Simulation summary

PBEsol run on Sc-Co-Cu compound Sc₃CoCu₂ (P4/mmm, No. 123) finished: volume = 15.9 Å³ per atom
PBEsol run on Sc2Nb2Fe2SiGe3 (Cm), -0.75% biaxial strain in the (100) plane finished: volume = 15.4 Å³ per atom
r2SCAN+D3(BJ) run on Bi2Te3-type In₂Te₃ (R-3m, No. 166), ε_[11-20] = +1.5%, uniaxial finished: volume = 31.0 Å³ per atom; vs expt.: unstrained In2Te3 (F-43m): volume = 35.18 Å³/atom (diffraction)
HSEsol run on V₂AlN (vanadium aluminum nitride) (P6₃/mmc, No. 194) finished: volume = 11.1 Å³ per atom
SevenNet-0 (machine-learned potential) run on Ca3Cd2Ge4 (C2/m) finished: volume = 24.0 Å³ per atom
rev-vdW-DF2 run on NbWTa₂Te₈ (niobium tungsten tantalum telluride) (Pmm2, No. 25) finished: volume = 26.4 Å³ per atom
PBEsol run on FeNbF₆ (iron niobium fluoride) (Fm-3m, No. 225), ISPIN = 1 finished: volume = 14.9 Å³ per atom; vs expt.: FeNbF6 (R-3): volume = 14.85 Å³/atom (diffraction)
MACE-MPA-0 (machine-learned potential) run on Rb2K2Ag2AsP (P1), P1 order with 50% unlike pairs finished: volume = 31.1 Å³ per atom
PET-OMAD-S (machine-learned potential) run on Mo-Rh compound Mo₃Rh (Pm-3n, No. 223) finished: volume = 14.9 Å³ per atom
rigid-ion Morse (force field) run on Ruddlesden-Popper Sr2TiO4 (I4/mmm), +1.5% uniaxial strain along [110] finished: volume = 14.0 Å³ per atom; vs expt.: unstrained Sr2TiO4 (I4/mmm): volume = 13.58 Å³/atom (diffraction)
mBEEF run on Sr-Au-Al compound Sr₂AuAl (Amm2, No. 38) finished: volume = 32.0 Å³ per atom
r²SCAN run on Ti2Rh (I4/mmm), +3% uniaxial strain along [001] finished: volume = 15.4 Å³ per atom